compound; symmetry; system; method; remark; result; expt.
Sr2TiNbO6; P4/mmm; (110) biaxial strain, ε = -0.8%; PBEsol; -; (110) out-of-plane strain 0.455 %; -
ZrW2N3; Immm; -; PBEsol; -; E_f -0.67 eV atom⁻¹; -
anti-CdCl2-type Cs2O; -; at 6 GPa; PBEsol; -; volume 25.5 Å3/atom; Cs2O (R-3m) at ambient pressure: volume = 33.10 Å³/atom (diffraction)
CaMnFeP2; I-4m2; (001) biaxial strain, ε = +2%; WC; -; volume 14.6 Å3/atom; -
AuAg3Sn4; P2/m; -; PET-OMAD-S (machine-learned potential); -; "Hill shear modulus 17.51 GPa; Young's modulus (Voigt–Reuss–Hill average) 48.51 GPa; Hill-averaged Poisson ratio 0.385; polycrystalline longitudinal elastic wave velocity vl 3.195 km s⁻¹; transverse sound velocity vt of the polycrystalline aggregate 1.381 km s⁻¹; elastic-constant Debye temperature TD 164.5 K"; -
B2Al2N3P; Pmm2; -; LDA; -; calculated bandgap energy 0.00 eV; -
VMnZn; Ama2; -; r2SCAN; -; calculated bandgap energy 0.00 eV; -
Zr3Se2S4; P-1; -; HSE06@PBE; -; calculated bandgap energy 1.60 eV; -
In4P3Sb; Amm2; -; GFN1-xTB (tight binding); -; lowest zone-center optical phonon frequency (negative if imaginary) -31.51 cm^-1; -
W3MoS2Se6; Pm; -; GW (G0W0@PBE); -; calculated smallest valence-to-conduction band gap at the same k-point 1.512 eV; -
3R-WS2; R3m; -; PBE+D3(BJ); without LO-TO splitting; top zone-centre optical mode 431 cm^-1; WS2 (P63/mmc): highest zone-centre phonon = 438.3 cm⁻¹ (powder, 300 K, infrared reflectance)
Sc3InN4; I4/mmm; -; HSE03; -; calculated bandgap energy 1.36 eV; -
InAuB2C2; P-3m1; cell parameters taken from InHgB2C2; rVV10; -; density of states N(E) averaged over approximately EF ± 0.2 eV 0.375 states/eV per atom; -
Ge3Si3N8; Pm; -; LDA; -; harmonic mean of the directional hole effective masses 1.136 m_0; -
Pb3Se2Te; C2/m; C2/m order; PET-OMat-S (machine-learned potential); -; energy per atom referenced to the C2/c atomic arrangement -2.773 meV atom⁻¹; -
W4S3Se5; Cm; -; r2SCAN+rVV10; doubtful: it includes the strain energy of another functional's geometry; E_f -0.74 eV atom⁻¹; -